ε-bismuth(III) oxide by r²SCAN -> unit-cell parameter b 12.69 angstrom, unit-cell parameter c 5.603 angstrom, crystal density 8.507 g/cc, mean distance to the closest neighbouring atom 2.111 angstrom, min. Bi–1NN distance 2.093 angstrom, longest Bi–X distance (X = first-shell neighbor) 2.565 angstrom [lab value: a = 4.955, b = 12.73, c = 5.585 Å (293 K, diffraction, on the paper's own axes); Bi2O3 (bismite, P21/c): density 9 g/cm³]
CaAuF₅ [#2], (001) in-plane biaxial strain of -0.5% by r²SCAN (remark: doubtful: two programs disagree under PBEsol) -> unit-cell parameter b 5.058 angstrom
LaLuCo2Si2 [Imma], -2.4% uniaxial strain along [100] by r²SCAN (remark: doubtful: two programs disagree under PBEsol) -> unit-cell parameter b 5.440 angstrom, unit-cell parameter c 15.24 angstrom, min. La–1NN distance 2.971 angstrom, mean strain normal to the load axis 0.744 %
Co₄CuAgAl₂ [#65], (001) in-plane biaxial strain of +4.5% by r²SCAN (remark: doubtful: two programs disagree under PBEsol) -> unit-cell parameter b 7.517 angstrom, min. Al–1NN distance 2.585 angstrom